| Crystal | Space group | Case | Functional | Remark | Result | observed |
|---|---|---|---|---|---|---|
| Er2CuGa3 | P3m1 | - | r2SCAN meta-GGA | 4f moments left out | magnetic moment 0.00 μ_B/atom | - |
| 2H delafossite AgInO2 | - | - | HSE06 hybrid DFT | - | calculated energy gap 1.68 eV | AgInO2 (3-layer polytype, R-3m): band gap = 2.05 eV (powder, diffuse reflectance) |
| YZr3N4 | No. 65 | (201) surface, slab: large | the study of adsorption in BEEF-vdW (on RPBE's structures) | - | BEEF-vdW ensemble uncertainty in the O adsorption energy 0.42 eV | - |
| Mo4GaAlC2 | P-6m2 | - | r2SCAN meta-GGA | - | bulk modulus K 202 GPa | - |
| ZrSi2 | No. 63 | face: (0 1 0) | r2SCAN meta-GGA | - | surface energy of the most stable (010) termination 1.62 J/m2; work function of the most stable (010) termination 4.40 eV | - |
| Pr5Eu | No. 65 | (001) surface | r2SCAN meta-GGA | - | surface energy 0.78 J/m2 | - |
| chalcopyrite MgGeAs2 | - | - | optB86b-vdW | - | formation energy -0.27 eV per atom | - |
| Fe5SiB2 | No. 140 | - | r2SCAN meta-GGA | - | bulk modulus K 204 GPa | - |
| CaGaP | No. 62 | - | HSE06 hybrid DFT | - | calculated energy gap 0.00 eV | - |
| Y3MoO6 | R-3 | - | r2SCAN+U | - | E_f(V_O) at the surface 5.09 eV | - |
| Cu2WO4 | No. 2 | element: W | r2SCAN, with a core hole | - | mean EB(W 4f7/2) with the core hole included 34.22 eV; range of W 4f7/2 core-level binding energies across sites 0.07 eV | - |
| LaP2 | No. 9 | - | r2SCAN meta-GGA | - | mass density 4.78 g cm⁻³; E_hull (compound itself excluded from the hull) -17 meV per atom; cohesion energy 4.84 eV per atom | density = 4.86 g/cm³ (high-temperature LaAs2 type, single crystal) |
| Th5Pb4 | No. 193 | - | r2SCAN meta-GGA | - | bulk modulus K 76 GPa | - |
| TlIn7Te4Se16 | I-4 | - | HSE06 hybrid DFT | - | calculated energy gap 1.82 eV | - |
| TbHf4N6 | No. 63 | - | r2SCAN meta-GGA | - | formation energy -1.97 eV per atom | - |
| Ba2SrTi2O7 | No. 139 | - | HSE06 hybrid DFT | - | formation energy -3.16 eV per atom | - |
| C6Te2F12 | No. 14 | - | r2SCAN+rVV10 | - | calculated energy gap 2.13 eV | - |
| Mn3Ga2O8 | No. 12 | - | r2SCAN meta-GGA | - | site magnetic moment (max.) 3.21 μ_B; μ0M 0.00 T; energy change from FM to the most stable non-FM ordering -39 meV per magnetic atom | - |
| EuGa2Te4 | No. 66 | - | r2SCAN+rVV10 | - | equilibrium crystal shape (ECS) elongation 1.51; Wulff shape flatness 1.05; relative area of the most exposed facet family in the Wulff construction 40 %; average surface energy γ_avg of the Wulff particle 0.427 J/m2; formation energy ΔEf for a 5 nm crystallite -0.739 eV per atom; Wulff shape sphericity Ψ 0.91 | - |
| HfIrGa | No. 62 | - | r2SCAN meta-GGA | - | magnetic moment 0.00 μ_B/atom | - |
| Ti3N2 | Immm | (103) surface | r2SCAN+rVV10 | - | surface energy 2.05 J/m2 | - |
| Th4GeAs3 | Pm-3m | - | r2SCAN+rVV10 | - | mass density 9.36 g cm⁻³; E_hull (compound itself excluded from the hull) -3 meV per atom; cohesion energy 6.28 eV per atom; N(EF) 0.50 per eV per atom | - |
| CuPt-ordered GaAlAs2 | R3m | - | DD-RSH-CAM with spin-orbit coupling | - | calculated energy gap 1.88 eV | - |
| Ba2ZnO3 | No. 15 | - | r2SCAN meta-GGA | - | mass density 6.17 g cm⁻³; E_hull (compound itself excluded from the hull) -28 meV per atom; cohesion energy 4.80 eV per atom | - |